Compound	Space group	System	Theory	Remark	Result	experiment
LiCdAlS3	Cm, No. 8	-	r2SCAN+SOC	-	formation energy -1.25 eV/atom	-
Ba2LaRuO6	R-3, No. 148	+2% uniaxial strain along [11-20]	optB88-vdW	not the ground state	maximum local spin moment 1.959 μ_B	unstrained Ba2LaRuO6 (P-1): ordered moment 1.96 μB (powder, for Ru, neutron diffraction)
Nb3AuN	Pm-3m, No. 221	-	r²SCAN	-	average volume per atom 15.3 A^3/atom	-
Sr3VO4	P2/c, No. 13	-	PET-OMat-S (machine-learned potential)	-	G_VRH 59.11 GPa; Young's modulus (Voigt–Reuss–Hill average) 146.6 GPa; ν (Hill average) 0.240; speed of sound (longitudinal, polycrystalline) 5.881 km/s; speed of sound (shear waves, polycrystal) 3.439 km/s; Debye temperature ΘD from the average sound velocity 453.5 K	-